DFT-PBEsol predicts that TaVO₄ (space group P4̄2₁m, tetragonal) has a mass density of 7.548 g cm⁻³, an average nearest-neighbor distance ⟨d_NN⟩ of 1.968 Å, an a of 4.677 Å, a unit-cell edge length c of 5.951 Å and an average distance from the V site to its 6 nearest neighbors of 1.987 Å.
GW (G0W0@PBEsol) gives cubic AlF₃ (-2% biaxial strain parallel to (001)) a theoretical minimum direct band gap of 13.39 eV. Experimentally, unstrained AlF3 (R-3c) has a band gap of 11.0 eV (approximate value).
MACE-MPA-0 (machine-learned potential) predicts that emplectite (CuBiS₂) has an atomic volume of 22.6 Å3/atom. When it is measured, the volume is 21.85 Å³/atom (diffraction).
DFT-PBE predicts that Mg₈S₄Se₃Te (space group P3m1, trigonal) (+0.75% biaxial strain parallel to (0001)) has an a of 4.205 Å, a unit-cell edge length c of 27.14 Å, a mass density of 2.746 g cm⁻³, an average nearest-neighbor distance ⟨d_NN⟩ of 2.524 Å, a shortest bond length from S to its first coordination sphere of 2.452 Å and a longest center-to-vertex distance in the S coordination polyhedron of 2.531 Å.